{"compound": "orthorhombic SrMgHfZrO₆", "space_group": "Pmm2, orthorhombic", "method": "PBEsol", "lattice constant a [Å]": 5.782, "cell parameter along the b axis [Å]": 5.786, "cell parameter along the c axis [Å]": 4.186, "mass density [g/cm^3]": 5.664, "⟨dNN⟩ [Å]": 2.083, "min. Mg–1NN distance [Å]": 2.077}
{"compound": "AlN", "space_group": "Fm-3m", "system": "+1.6% biaxial strain in the (111) plane", "experiment": "AlN (F-43m): highest zone-centre phonon = 646 cm⁻¹ (film, infrared spectroscopic ellipsometry)", "method": "r²SCAN", "remark": "without LO-TO splitting", "maximum zone-center phonon frequency (no LO-TO splitting) [cm-1]": 440}